Calculated properties

Formula  Space group  Case  experiment  Theory  Remark  Result
P2SnSr  #122  -  -  HSE06+D3  -  E_form -0.64 eV/atom
BiCa5O5  #123  -  -  r2SCAN, for the best-conducting or the mean polarisation  -  lowest plasmon energy (best-conducting or mean polarization) 2.72 eV
As6PdRu  #201  -  -  a learned potential, quasi-harmonic to first order, on a structure that the potential relaxed and DFT didn't  -  αc (300 K, MLIP) 6.7 ppm/K
AlSc2Tc  #225  spin-orbit: if heavy  -  phonons alone in r2SCAN, at 300 K  -  phonon-limited electrical resistivity at 300 K (r2SCAN, including any spin-orbit correction) 14.91 micro-ohm cm; electronic mean free path ℓ at T = 300 K from r²SCAN, with any spin–orbit coupling correction included 8.4 nm
CdCuInMgTe4  #82  -  -  HSE06  -  computed smallest valence-to-conduction band separation at the same k-point 1.58 eV
HfN4NbOTa  #36  -  -  r²SCAN  -  density ρ 8.26 g cm⁻³; E_hull (compound itself excluded from the hull) 14 meV atom⁻¹; cohesive energy Ec 7.10 eV/atom
Al3Rh4Zn  #229  -  -  r²SCAN  -  modulus of rigidity 116 GPa; Young's modulus E 293 GPa
B4MnSm  #65  -  -  r²SCAN  4f moments left out  total magnetic moment per atom 0.00 μB/atom
Mn6S9Sb2  #162  -  -  r2SCAN+rVV10  -  cell volume per atom 19.4 Å3/atom
COZr2  #15  -  -  r²SCAN  -  phonon-limited resistivity at 300 K along the most conductive direction (r2SCAN) 16.51 micro-ohm cm
As2Cd2Mg  #73  -  -  r²SCAN  -  density ρ 5.29 g cm⁻³; E_hull (compound itself excluded from the hull) 16 meV atom⁻¹; cohesive energy Ec 2.29 eV/atom
ordered KIn0.5Ga0.5Sn2  #9  -  -  r2SCAN+rVV10  -  density ρ 5.10 g cm⁻³; cohesive energy Ec 2.95 eV/atom
BiErO4  #13  -  -  r²SCAN  4f moments left out  total magnetic moment per atom 0.00 μB/atom
SbTe4  #12  -  -  r²SCAN  -  current spin polarization (I_maj − I_min)/(I_maj + I_min) 0.00 %; smallest principal plasma frequency 4.05 eV; max. eigenvalue of the ωp tensor 5.32 eV; resistivity scaling figure of merit ρ0 × λ 19.2 10⁻¹⁶ Ω m²; resistivity–mean free path product along the most favorable axis 15.8 10⁻¹⁶ Ω m²; ρ × λ (worst-case axis) 22.6 10⁻¹⁶ Ω m²
α-copper molybdate  -  -  volume = 12.68 Å³/atom (diffraction)  r2SCAN+U  -  cell volume per atom 14.3 Å3/atom
AgAuIn2Se2Te2  #5  -  -  r2SCAN+rVV10, with independent particles  -  extinction coefficient k of the film at 248 nm 1.72; n_film(248 nm) 2.53
(010)-oriented Ga3N16P3Si6 surface  #1  -  -  r²SCAN  may be polar  E_surf 2.41 J/m^2
O7TaY3  #20  -  -  HSE06  -  computed Eg 5.17 eV
GaP (gallium phosphide)  #186  -  GaP (F-43m): bulk modulus = 91.43 GPa  r²SCAN  -  bulk modulus 88 GPa
SrNdGaGeO6  P-1  wavelength: 248, thickness: 2000, diameter: 50, bias: 3, gap: G0W0, bands: semilocal  -  G0W0 from r2SCAN, without spin-orbit coupling  4f levels left out  computed band gap energy Eg of the photodiode material 4.86 eV
Sr2C12HF  #187  -  -  r²SCAN  -  intrinsic (phonon-limited) resistivity along the easy transport direction at 300 K 6.36 micro-ohm cm
Ca6S8Sn  #225  -  -  HSE06  -  E_form -1.95 eV/atom
B2FeW2  #127  -  -  Meep, on r2SCAN  -  dense-line contrast of the mask 95.2 %; two-pitch best-focus delta of the mask 6.2 nm
H4Mg3O  #156  -  -  r²SCAN  -  total magnetic moment per atom 0.00 μB/atom
AgBaCuSe4Si  #9  -  -  r²SCAN  -  modulus of rigidity 21 GPa; Young's modulus E 54 GPa
zinc-blende BeSe  F-43m  temperature: 300, mass of: Be, mass: 22.2  -  Boltzmann equation in r2SCAN, with Be's mass set to 22.2  -  orientation-averaged phonon thermal conductivity at 300 K from the Boltzmann transport equation using r²SCAN and a modified mass for one element 67.32 W/(m·K); largest principal value of the r2SCAN BTE lattice thermal conductivity tensor at 300 K with the mass of one element artificially altered 67.32 W/(m·K); κ_lat along the lowest-conductivity axis (T = 300 K, BTE, r²SCAN, mass of one atomic species changed) 67.32 W/(m·K); ratio of κph along the most conductive direction to that along the least conductive at 300 K with one element assigned a different mass (Boltzmann transport, r²SCAN meta-GGA) 1.00; orientationally averaged lattice thermal conductivity κl at 300 K with monoisotopic elements and mass substitution on one species (Peierls–Boltzmann equation, r2SCAN) 79.72 W/(m·K); mean relative phonon linewidth at 300 K (BTE, r2SCAN, one element's mass changed) 0.37 %
Mg3Sb2 (magnesium antimonide)  #122  -  Mg3Sb2 (P-3m1): shear modulus = 15.7 GPa (resonant ultrasound spectroscopy), Young's modulus = 41 GPa (approximate value)  r²SCAN  -  modulus of rigidity 23 GPa; Young's modulus E 57 GPa
B4C3Ti5  #65  -  -  r²SCAN  -  phonon-limited resistivity at 300 K along the most conductive direction (r2SCAN) 18.71 micro-ohm cm
S5Sc4SiZr2  #12  -  -  r²SCAN  -  E_form -1.78 eV/atom
CN6NbTi6  #194  -  -  r²SCAN  -  total magnetic moment per atom 0.00 μB/atom
MgTe8  #1  -  -  r2SCAN+rVV10  -  cell volume per atom 33.3 Å3/atom
WSe2  P63/mmc  carriers: holes, per-atom: 0.02  -  r²SCAN  -  superconducting critical temperature Tc at a hole concentration of 0.02 per atom in r2SCAN 0.0 K; r2SCAN superconducting transition temperature from anisotropic theory with 0.02 holes per atom 0.0 K; λ (r2SCAN, 0.02 holes/atom) 0.10; r2SCAN logarithmically averaged phonon energy ħω_log at a doping of 0.02 holes per atom 15.9 meV